DFT results

LDA predicts that NiAs-type NiTe in P63/mmc, no. 194 has a volume of 18 Å³/atom. Experimentally, it has a volume of 18.15 Å³/atom (diffraction).
PBE gives Bi-I a volume of 37 Å³/atom. Measurements on it find a volume of 35.39 Å³/atom (diffraction).
PBE predicts that TaNbCo4 in F-43m, no. 216 has a magnetic moment of 0.2 μB/atom.
GW (G0W0 from PBE) predicts that cubic LaAlO3 in Pm-3m, no. 221 (+1.5% [110] uniaxial strain) has a calculated band gap of 4.5 eV. As measured, unstrained LaAlO3 (phase not stated) has a band gap of 5.8 eV.
r2SCAN predicts that La3Sb3V2O14 in P1 has a largest spin moment on one atom of 2.610 μB.
PBE predicts that MgZnO2 in P3m1, no. 156 has a volume of 12 Å³/atom.
PBEsol gives hexagonal diamond Si in P63/mmc (remark: without LO-TO splitting) a highest zone-center phonon of 503 cm-1. Experiment gives Si (P63/mmc) a highest zone-centre phonon of 516 cm⁻¹ (4-layer polytype, powder, Raman at room temperature).
PBE0@PBE predicts that CdZnSe2 in P3m1 has a calculated band gap of 2.3 eV. As measured, CdZnSe2 (alloy, F-43m) has a band gap of 2.1 eV (experimental value quoted from Adachi's 2009 compilation).
PBE predicts that MgCd2Te3 in P3m1, no. 156 (remark: doubtful) has a mean electronic relative permittivity of 7.600 and a long-wavelength refractive index (mean over directions) of 2.757.
MACE-MPA-0 (machine-learned potential) gives HfMoN2 in P4/nmm (remark: without LO-TO splitting) a highest zone-center phonon of 539 cm-1.
PBEsol predicts that Sr2TiSnO6 in I4/m has a volume of 12 Å³/atom.
HSE06 gives GaBP2 in P-4m2, no. 115 (under 5 GPa pressure) a calculated band gap of 0.9 eV.